DFT-PBEsol gives Li2TaNbO6 (R3) ((11-20) in-plane biaxial strain of -0.75%) a CBM effective mass of 1.11 m0.
Experimentally, Ti (P63/mmc) has a volume of 17.66 Å³/atom (diffraction). EAM (force field) gives alpha-titanium an average volume per atom of 17.9 A^3/atom.
PET-OMat-S (machine-learned potential) gives SnGe2SiO8 (C2) an average volume per atom of 16.4 A^3/atom.
PW91 predicts that W2N (P-31m) (+2% biaxial strain in the (0001) plane, other dimensions held) (remark: doubtful) has an electronic density of states near the Fermi level (within about 0.2 eV) of 0.501 states/eV per atom.
Experimentally, Tl3AsSe3 (R3m) at ambient pressure has a band gap of 1.3 eV. DFT-PBE gives thallium arsenic selenide (R3m) (under 2 GPa pressure) a theoretical lowest direct band-gap energy E_dir of 0.404 eV.
DFT-PBEsol predicts that Ba2PbSnO6 (P4/mmm) (-1% uniaxial deformation along [110]) has a strain energy of 1.184 meV per atom and a σ_uniaxial (tensile > 0) of -2.349 GPa.
PBE+U gives CsLi3Gd2Te5 (Cmcm) a net magnetic moment μ of 0.00 μB per atom.
In the lab, C (Fd-3m) shows a band gap of 5.5 eV (diamond, 300 K). GW (G0W0@PBE) gives diamond (carbon) a theoretical VBM–CBM gap of 5.49 eV.
In the lab, MgSe (zinc blende, F-43m) shows a band gap of 4.05 eV (300 K). DFT-r2SCAN gives NaCl-type magnesium selenide a theoretical VBM–CBM gap of 2.45 eV.
DFT-r2SCAN predicts that Ta2Nb3TiC6 (Pm) (-1.2% uniaxial strain along [010]) has an average volume per atom of 11.0 A^3/atom.
Experimentally, WN (P-6m2) has a bulk modulus of 383 GPa. DFT-PBEsol gives tungsten mononitride (P63/mmc) a bulk modulus K of 413 GPa.
LAK gives WTiC2 (R-3m) (remark: doubtful: it includes the strain energy of another functional's geometry) a ΔHf of -0.43 eV atom⁻¹.
PBE0@PBE gives Ge3Si3N8 (R3) (-4.5% equibiaxial strain in (0001), other strain components zero) a theoretical VBM–CBM gap of 5.88 eV.
DFT-PBEsol predicts that TaSi5C6 (P3m1) has an average volume per atom of 11.0 A^3/atom.
DFT-r2SCAN gives Cd2SeTe (Pmn21) (under +4.5% shear between [001] and [100]) a strain energy of 2.437 meV per atom and a τ of 0.540 GPa.
MACE-MPA-0 (machine-learned potential) gives PdAuAg6 (P4/mmm) ((001) in-plane biaxial strain of -2.4%) an average volume per atom of 17.3 A^3/atom.